rhombohedral Cs$_{2}$Mn(CO$_{3}$)$_{2}$ [R-3m]
functional: HSE06
calculated direct band gap: 5.58 eV

orthorhombic Cd$_{3}$MnTe$_{4}$ [Pmm2]
functional: HSE06
calculated direct band gap: 2.01 eV
calculated band gap including spin-orbit coupling: 1.81 eV

monoclinic potassium metaphosphate (KPO$_{3}$) [P2$_{1}$/c]
functional: r²SCAN
calculated direct band gap: 5.92 eV

SiO2 [P21/c]
functional: HSE06
calculated direct band gap: 7.50 eV
calculated band gap including spin-orbit coupling: 7.50 eV
expt.: SiO2 (P42/mnm): optical gap = 8.75 eV (single crystal, 290 K, optical absorption threshold); SiO2 (phase not stated): band gap = 9.0 eV (indirect)

CsAgAlF6 [Pnma]
functional: HSE06
calculated direct band gap: 2.72 eV

Er(IO3)3·2H2O [P-1]
functional: r2SCAN+rVV10
remark: 4f levels left out
calculated direct band gap: 4.18 eV
calculated band gap including spin-orbit coupling: 4.09 eV
calculated smallest direct gap including spin–orbit coupling (SOC): 4.13 eV

monoclinic CaAgScS$_{3}$ [P2$_{1}$/m]
functional: HSE06
calculated direct band gap: 1.67 eV
calculated band gap including spin-orbit coupling: 1.54 eV

orthorhombic RbPu$_{2}$F$_{7}$ [Cmmm]
functional: r2SCAN+U
calculated direct band gap: 2.15 eV
calculated band gap including spin-orbit coupling: 1.88 eV

monoclinic Bi$_{2}$VSe$_{4}$ [C2/m]
functional: HSE06
calculated direct band gap: 1.32 eV

monoclinic NaGa$_{2}$PaCl$_{8}$ [P2/m]
functional: HSE06
calculated direct band gap: 1.85 eV
calculated band gap including spin-orbit coupling: 1.67 eV
calculated smallest direct gap including spin–orbit coupling (SOC): 1.67 eV

orthorhombic K$_{2}$OsNCl$_{5}$ [Pnma]
functional: HSE06
calculated direct band gap: 3.34 eV
calculated band gap including spin-orbit coupling: 3.30 eV
calculated smallest direct gap including spin–orbit coupling (SOC): 3.30 eV

Rb3K2AuBi2 [R-3m]
functional: HSE06
calculated direct band gap: 1.19 eV
calculated band gap including spin-orbit coupling: 0.39 eV
calculated smallest direct gap including spin–orbit coupling (SOC): 0.75 eV

Ba11Cd6Sb12 [C2/m]
functional: HSE06
calculated direct band gap: 0.68 eV
calculated band gap including spin-orbit coupling: 0.52 eV
calculated smallest direct gap including spin–orbit coupling (SOC): 0.52 eV

monoclinic Ag$_{4}$CdSi$_{2}$S$_{7}$ [Cc]
functional: HSE06
calculated direct band gap: 2.69 eV
calculated band gap including spin-orbit coupling: 2.37 eV

orthorhombic MgTlBi [Pnma]
functional: r2SCAN+rVV10
calculated direct band gap: 0.57 eV
calculated band gap including spin-orbit coupling: 0.00 eV

trigonal TlPbPrBr$_{6}$ [P-31c]
functional: HSE06
remark: 4f levels left out
calculated direct band gap: 4.36 eV

orthorhombic KPtPaTe$_{3}$ [Cmcm]
functional: HSE06
calculated direct band gap: 0.94 eV
calculated band gap including spin-orbit coupling: 0.87 eV
calculated smallest direct gap including spin–orbit coupling (SOC): 0.94 eV

12H-Na$_{2}$Ba$_{6}$Mn$_{2}$Ru$_{2}$O$_{17}$
functional: HSE06
calculated direct band gap: 2.89 eV

Cs2V2O(PO4)2 [P-1]
functional: HSE06
calculated direct band gap: 3.83 eV

monoclinic Ba$_{3}$Ac$_{2}$UAs$_{6}$ [C2/m]
functional: HSE06
calculated direct band gap: 1.16 eV
calculated band gap including spin-orbit coupling: 0.95 eV
calculated smallest direct gap including spin–orbit coupling (SOC): 1.06 eV

double perovskite Ca$_{2}$AlTaO$_{6}$
functional: GW (G₀W₀@r2SCAN)
calculated direct band gap: 6.75 eV
QP weight at the VBM: 0.78
quasi-particle pole strength at the conduction band bottom: 0.82
calculated band gap including spin-orbit coupling: 6.58 eV
calculated smallest direct gap including spin–orbit coupling (SOC): 6.66 eV

tetragonal Fr$_{2}$MoOCl$_{5}$ [I4mm]
functional: r2SCAN+U+rVV10
calculated direct band gap: 2.55 eV
calculated band gap including spin-orbit coupling: 2.50 eV

monoclinic C$_{6}$H$_{4}$BrHgNO$_{2}$ [C2/c]
functional: HSE06
calculated direct band gap: 4.08 eV
calculated band gap including spin-orbit coupling: 4.03 eV
calculated smallest direct gap including spin–orbit coupling (SOC): 4.03 eV

RbInCrCl6 [C2]
functional: HSE06
calculated direct band gap: 3.02 eV